First-principles data

compound, space group, system, observed, functional, calculated band-gap energy [eV]
PbCdTe₂, R3̄m, "(112̄0)-oriented surface, 4.4 Å thick film", -, GGA-PBEsol, 1.00
Cr₂MoSi, Ama2, -, -, LDA, 0.00
CoGe (cobalt monogermanide), Pm3̄m, "(110)-oriented surface, 10.2 Å thick film", "bulk CoGe (P213): band gap 0 eV (metallic, no gap)", AM05, 0.00
Zn₂SeTe, P4̄m2, -, "ZnSe0.5Te0.5 (alloy, F-43m): band gap 2.3 eV", GLLB-SC, 1.79